Calculations on CuPt7N16 [R-3] with r²SCAN yield a calculated bandgap of 0.00 eV.
Calculations on Bi2GeTe4 [R-3m] with HSE06 yield a calculated bandgap of 1.18 eV. In the lab, it shows a band gap of 0.2 eV.
Calculations on ZrNi3Ge2 [C2/m] with r²SCAN yield a calculated bandgap of 0.00 eV.
With HSE06, we obtain for Cu2ZnSiSe3S [Cm] a calculated bandgap of 1.82 eV.
With HSE06, we obtain for PbSi29N40 [Pm] a calculated bandgap of 4.18 eV.
With HSE06, we obtain for BaLa2(Te3O8)(TeO3)2 [C2/c] a calculated bandgap of 4.51 eV.
With HSE06, we obtain for Ag2HgGeSe2S2 [Pc] a calculated bandgap of 1.25 eV.
With HSE06, we obtain for Ba12Ru3WO28 [P-1] a calculated bandgap of 0.63 eV.
Calculations on Ga2Te3 [Cc] with DD-r2SCANH with spin-orbit coupling yield a calculated bandgap of 1.24 eV. In experiments on Ga2Te3 (defect zincblende, F-43m), the band gap is 1.35 eV.
With HSE06, we obtain for YZnPO [P4/nmm] a calculated bandgap of 2.04 eV.
Calculations on Rb5As2Br2 [Cmce] with HSE06 yield a calculated bandgap of 0.64 eV.
With HSE06, we obtain for cubic potassium metaaluminate a calculated bandgap of 4.56 eV.
Calculations on magnesium boronitride [P4/mmm] with HSE06 yield a calculated bandgap of 1.30 eV.
Calculations on ordered Sn0.5Ge0.5O2 [Cmmm] with HSE06 yield a calculated bandgap of 3.06 eV.
With HSE06, we obtain for Ag2BeGeS4 [I-42m] a calculated bandgap of 1.85 eV.
Calculations on HfGeTe3 [Pnma] with HSE06 yield a calculated bandgap of 0.55 eV.
Calculations on Sr5V3O12F [P63/m] with HSE06 yield a calculated bandgap of 5.67 eV.
Calculations on NbO(AsO4) [P4/n] with HSE06 yield a calculated bandgap of 4.72 eV.
Calculations on Ca4OF6 [P4_2/nmc] with TASK yield a calculated bandgap of 7.92 eV.
With HSE06, we obtain for GeSiTe3 [P2_1/c] a calculated bandgap of 1.68 eV.
With HSE06, we obtain for Rb2Pd3S4 [Fddd] a calculated bandgap of 2.30 eV.
Calculations on HfPtZn2 [Cmcm] with r²SCAN yield a calculated bandgap of 0.00 eV.
With evGW0, we obtain for NaNbS2 [P6_3/mmc] a calculated bandgap of 1.23 eV.
Calculations on K3ScSi2O7 [P6_3/mmc] with r2SCAN+rVV10 yield a calculated bandgap of 4.03 eV.
With GGA-PBEsol, we obtain for NaSrFeF6 [P212121] a calculated bandgap of 1.58 eV.
With r2SCAN0, we obtain for Ba7Sr8CaO16 [R-3m] a calculated bandgap of 4.93 eV.
Calculations on HgZn7Ti8N16 [P1] (start: r²SCAN) with GW (G0W0@r2SCAN) yield a calculated bandgap of 3.41 eV.
With r2SCAN+U, we obtain for iron(III) phosphate [Pbca] a calculated bandgap of 3.10 eV.
With HSE06, we obtain for beta-zinc tetraborate a calculated bandgap of 7.73 eV.
Calculations on Ca6Sn2NF [Fm-3m] with HSE06 yield a calculated bandgap of 0.61 eV.
With r2SCAN+U+rVV10, we obtain for Ni9O10 [P-1] a calculated bandgap of 0.36 eV.
Calculations on LiCrGeO4 [P4_322] with r2SCAN+U+rVV10 yield a calculated bandgap of 3.77 eV.